Calculated properties

RbMnP (P4/nmm), neutral P vacancy, 24-atom cell
functional: HSE06 hybrid DFT
remark: doubtful: the result may owe much to the strain of another method's geometry
net μ_spin per cell: 29.11 μ_B
maximum site-projected spin moment: 3.724 μ_B

C1 Cl2 Eu2 N2 (C2/m), (100) facet, 9.4 Å slab
functional: LDA+U
remark: doubtful: it includes the strain energy of another functional's geometry
E_surf: 0.88 J/m2

In4AlAs4Sb (Cm)
functional: DFT (PBEsol)
volume: 28.5 Å³/atom

Ir5 Ru4 (I4/mmm)
functional: r2SCAN meta-GGA
electronic density of states near the Fermi level (within about 0.2 eV): 0.859 states/eV per atom

Br4 Cl2 Re1 Tl2 (C2/m), (110) facet, 23.0 Å slab
functional: r2SCAN+rVV10
remark: not the ground state
maximum site-projected spin moment: 2.019 μ_B

Ag2 As2 Ca1 Li2 (R-3m), (10-11) facet, 3.7 Å slab
functional: r2SCAN meta-GGA
electronic density of states near the Fermi level (within about 0.2 eV): 0.168 states/eV per atom

Cl2 F4 Lu1 Y1 (I4/mmm)
functional: PET-MAD-S 1.6 (machine-learned potential)
enthalpy of formation: -3.80 eV/atom

Ga2 Ir2 La1 (P4/nmm), v_Ir^{0} (4-fold site), 30-atom simulation cell
functional: r2SCAN meta-GGA
mean radial shift ⟨Δr⟩ of the defect's first neighbours (negative if inward): -0.149 Å
maximum host-atom displacement: 0.169 Å

Se2 Ta1 (R-3m), two-dimensional (2D) nanosheet, number of layers: 4
functional: HSE06+D3(BJ)
electronic density of states near the Fermi level (within about 0.2 eV): 0.460 states/eV per atom

Sc3RhCo2Ge3 (Amm2)
functional: DFT (PBEsol)
bulk modulus: 149 GPa

Ag3 Pt2 Sc3 (P-62m), (10-10) facet, 6.3 Å slab
functional: DFT (PBEsol)
E_surf: 1.87 J/m2

Pt2 Si1 (P31m), vanadium-for-Pt substitution (4-fold site), 1 of 18 replaced
functional: HSE06 hybrid DFT
remark: doubtful: a reported test of magnetic order or of stability may not show what is said of it
substitutional energy: 0.72 eV

Cu1 Ni14 Pt1 (Amm2), v_Ni^{0} (site 2 of 7), 48-atom cell, μ_i = μ_i(pure element)
functional: DFT (PBEsol)
ΔE_f: 1.73 eV

Au1 Co1 In3 (P3m1), (11-20) facet, 9.0 Å slab
functional: HSE06 hybrid DFT
remark: doubtful: it includes the strain energy of another functional's geometry
E_surf: 0.89 J/m2

I1 Pt1 Sr2 (P2_1/m)
functional: MACE-MPA-0 (machine-learned potential)
remark: without LO-TO splitting
highest-frequency Γ mode without LO–TO splitting: 128 cm-1

C2 Nb1 Ta2 W1 (P3m1), (11-20) facet, 9.3 Å slab
functional: r2SCAN+SOC
remark: doubtful: it includes the strain energy of another functional's geometry
E_surf: 3.58 J/m2

Hf2 N1 Ta1 Ti1 (P4/mmm), Ti_Ta^{0}, 30-atom simulation cell
functional: r2SCAN meta-GGA
electronic density of states near the Fermi level (within about 0.4 eV): 0.702 states/eV per atom

Ag2 Ir1 Zn8 (Immm), (001) facet, 17.0 Å slab
functional: r2SCAN+D3(BJ)-ATM
E_surf: 1.23 J/m2

LiO (P-6m2)
functional: DFT (PBEsol)
computed largest energy gap near the Fermi level: 1.741 eV
computed HOMO-LUMO gap: 1.741 eV
expt.: LiO (P63/mmc): optical gap = 3.0 eV (powder, 295 K, UV/Vis diffuse reflectance)

Ag1 Ti3 (P4/nmm), (100) facet, 5.7 Å slab
functional: HSE03
remark: doubtful: it includes the strain energy of another functional's geometry
E_surf: 1.78 J/m2

Al1 Cu2 Ti1 (Fm-3m), Mn_Ti, 1 of 8 replaced
functional: DFT (PBEsol)
electronic density of states near the Fermi level (within about 0.4 eV): 0.425 states/eV per atom
spin polarization near the Fermi level: 8.67 %
net μ_spin per cell: 4.459 μ_B
maximum site-projected spin moment: 3.542 μ_B

Al1 As2 Ga5 P4 (Cm), (010) facet, 11.7 Å slab
functional: optB88-vdW
remark: doubtful: it includes the strain energy of another functional's geometry
E_surf: 0.82 J/m2

Rh1 Ti3 (Cmcm), Nb_Ti (site 1 of 2), 1 of 24 replaced
functional: r2SCAN meta-GGA
electronic density of states near the Fermi level (within about 0.4 eV): 0.915 states/eV per atom

W4Mo4Cr (Fmmm), (010) surface, 9.3 Å film
functional: HSE06 hybrid DFT
remark: doubtful
electronic density of states near the Fermi level (within about 0.2 eV): 0.442 states/eV per atom

Co5 Ga1 Mn6 (Cmmm)
functional: PET-OMat-S (machine-learned potential)
G_VRH: 76.18 GPa
Young's modulus (Voigt–Reuss–Hill average): 196.7 GPa
Hill-averaged Poisson ratio: 0.291
longitudinal sound velocity v_l (polycrystalline): 5.711 km/s
transverse elastic wave velocity in the polycrystal: 3.099 km/s
Debye temperature from elastic constants: 448.3 K

2H-MoTe2 (P6_3/mmc), Y_Mo, 1 of 8 replaced
functional: DFT-LDA
remark: doubtful: it includes the strain energy of another functional's geometry
substitutional energy: -0.19 eV

F18 Ge2 Sn1 Sr3 (R32)
functional: HSE06 hybrid DFT
crystallographic density D_x: 3.739 g cm⁻³
mean distance to the closest neighbouring atom: 1.927 Å
lattice parameter along the a axis: 9.387 Å
c-axis lattice parameter: 15.17 Å
mean nearest-neighbour (NN) distance of tin for a coordination number of 6: 1.971 Å
mean nearest-neighbour (NN) distance of germanium for a coordination number of 6: 1.806 Å

Fe6 Sc1 Sn6 (P6/mmm), Ga_Sn (site 3 of 3), 1 of 18 replaced
functional: r2SCAN meta-GGA
substitutional energy: -0.08 eV

Al3 Ga2 Mg3 Pd1 (P31m), v_Ga^{0}, 27-atom simulation cell
functional: rSCAN
electronic density of states near the Fermi level (within about 0.4 eV): 0.349 states/eV per atom

Bi2 Fe1 Zr6 (P31m), v_Zr^{0} (14-fold site), 27-atom cell, μ_i = μ_i(pure element)
functional: DFT-LDA
remark: doubtful: it includes the strain energy of another functional's geometry
ΔE_f: 3.12 eV

MgPbSnSe3 (P3m1), (11-20) surface, 4.1 Å film
functional: HSEsol
computed E_g: 2.50 eV

N1 Si3 Ti5 (P6_3/mcm)
functional: DFT (PBEsol)
electronic density of states near the Fermi level (within about 0.4 eV): 0.539 states/eV per atom